Computed values

As measured, MnSO4 (Cmcm) has a = 5.267, b = 8.046, c = 6.848 Å (diffraction, on the paper's own axes). Within optB86b-vdW, alpha-MnSO$_{4}$ is found to have a lattice constant a of 5.326 Å, a lattice constant b of 8.032 Å and a lattice constant c of 6.735 Å.